{"compound": "rhombohedral zinc sulfide", "space_group": "R3m, no. 160", "method": "DFT-r2SCAN", "volume [Å³ per atom]": 19.6, "experimental value": "ZnS (P63mc): volume 19.81 Å³/atom (diffraction)"}
{"compound": "orthorhombic ordered W1.5Mo1.5Al", "space_group": "Pmm2, no. 25", "method": "DFT-r2SCAN", "volume [Å³ per atom]": 15.2}